DFT results

Ag$_2$Ga$_2$S$_3$Te [C2] ((010) biaxial strain, ε = -1.5%) was studied in HSE06 hybrid DFT, where its volume equals 23.5 Å^3/atom.

lead(II) zirconate [Ima2] was studied in HSE06 hybrid DFT, where its volume equals 15.4 Å^3/atom. As measured, PbZrO3 (Pbam) has a volume of 14.25 Å³/atom (300 K, diffraction).

SrMgAgSn$_2$ [I-4m2] was studied in r2SCAN+D3(BJ), where its volume equals 26.0 Å^3/atom.

Within rMS-RPBEl, Au$_2$GaAlSe$_4$ [I-42m] is found to have a volume of 24.8 Å^3/atom.